| Compound | Symmetry | Case | lab value | Theory | Remark | Magnetization M [μB/atom] |
|---|---|---|---|---|---|---|
| BaSrMnWO6 | No. 216 | - | - | r2SCAN | - | 0.50 |
| CaMnCr4Se8 | No. 216 | - | - | r2SCAN | - | 1.21 |
| corundum-type V2O3 | R-3c | - | - | r2SCAN | - | 0.80 |
| RbVSe2 | No. 119 | - | - | PBEsol | - | 0.50 |
| MnIrPtAu | No. 47 | with the lattice vectors of TiIrPtAu | - | r2SCAN | - | 1.14 |
| TiFeCoSi | F-43m | +1.5% biaxial strain in the (001) plane, other dimensions held | unstrained TiFeCoSi (F-43m): saturation moment per atom = 0.3108 μB (magnetometry) | PBEsol | - | 0.25 |
| FeGa2Te4 | No. 111 | -2.4% uniaxial strain parallel to [001] | - | TM | not the ground state | 0.57 |
| Ir3WO8 | No. 71 | - | - | r2SCAN | - | 0.10 |
| Mo2AlNi | No. 65 | - | - | PBEsol | - | 0.04 |
| FeCo2Sb | I4/mmm | - | - | PBEsol | - | 1.15 |
| PtNi | No. 166 | +1% biaxial (11-20) strain at constant perpendicular cell length | unstrained Ni0.5Pt0.5 (alloy, Fm-3m): saturation moment per atom = 0.22 μB (average moment per atom) | LDA | - | 0.46 |
| ilmenite-type sodium manganese trichloride | - | +3% biaxial (11-20) strain at constant perpendicular cell length | - | r2SCAN | - | 1.00 |
| alpha-O | C2/m | at 1.5 GPa | - | rVV10 | - | 1.00 |
| CrNi5 | No. 65 | - | - | PBEsol | - | 0.22 |
| CsCl-type cobalt monosilicide | - | biaxial ε∥ = -0.75%, (001) plane | - | r2SCAN+SOC | - | 0.45 |
| copper manganese tin sulfide (Cu2MnSnS4) | No. 82 | - | Cu2MnSnS4 (I-42m): saturation moment per atom = 0.5875 μB (in a saturating field, 1.4 K, vibrating-sample magnetometry) | optB86b-vdW | not the ground state | 0.62 |